Simulation summary

ScZn2BiO6 (R3), neutral Sc-on-Zn antisite (site 1 of 2), 40-atom cell by DFT-HSE06 → theoretical largest eigenvalue gap in the neighborhood of the Fermi level 2.611 eV, theoretical energy gap between occupied and unoccupied states 0.952 eV, net spin magnetization integrated over the cell 1 μ_B, maximum local spin moment 0.183 μ_B
K3GeSe3 (C2/m), neutral Ge vacancy, 28-atom cell by M06-SX → theoretical largest eigenvalue gap in the neighborhood of the Fermi level 2.132 eV, theoretical energy gap between occupied and unoccupied states 2.132 eV
scheelite-type YVO4, O-site S (S_O), 1 in 16 by DFT-HSE06 → theoretical largest eigenvalue gap in the neighborhood of the Fermi level 2.906 eV, theoretical energy gap between occupied and unoccupied states 2.906 eV; vs lab value: undoped YVO4 (zircon, I41/amd): band gap = 3.8 eV (single crystal, optical absorption and reflectance)
BaCrSeO6 (C2), neutral Cu at an interstitial site (Cu_i), 27-atom cell by TPSSh (remark: doubtful) → theoretical largest eigenvalue gap in the neighborhood of the Fermi level 1.272 eV, theoretical energy gap between occupied and unoccupied states 1.272 eV, net spin magnetization integrated over the cell 7 μ_B, maximum local spin moment 2.775 μ_B
ThS2 (thorium sulfide) (Fm-3m), neutral S vacancy (V_S), 48-atom cell by DFT-HSE06 → theoretical largest eigenvalue gap in the neighborhood of the Fermi level 2.642 eV, theoretical energy gap between occupied and unoccupied states 0.560 eV
GaAl5N5P (Cm), neutral N vacancy (site 4 of 5), 36-atom cell by DFT-HSE06 (remark: doubtful: a hybrid seldom loses a moment, so this one has probably kept a false state from its start) → theoretical largest eigenvalue gap in the neighborhood of the Fermi level 0.582 eV, theoretical energy gap between occupied and unoccupied states 0.000 eV, net spin magnetization integrated over the cell 0.000 μ_B, maximum local spin moment 0.000 μ_B
CoAlCl6 (cobalt aluminum chloride), neutral Cl vacancy (V_Cl) in a sheet, 32-atom cell by r2SCAN+rVV10 (remark: doubtful: the run may have ended in a false, metastable or unconverged electronic or spin state) → theoretical largest eigenvalue gap in the neighborhood of the Fermi level 0.484 eV, theoretical energy gap between occupied and unoccupied states 0.000 eV
MnZnTi2O6 (manganese zinc titanium oxide) (R3), Zn-site Al (Al_Zn), 1 in 4 by r2SCAN+rVV10 → theoretical largest eigenvalue gap in the neighborhood of the Fermi level 1.479 eV, theoretical energy gap between occupied and unoccupied states 0.000 eV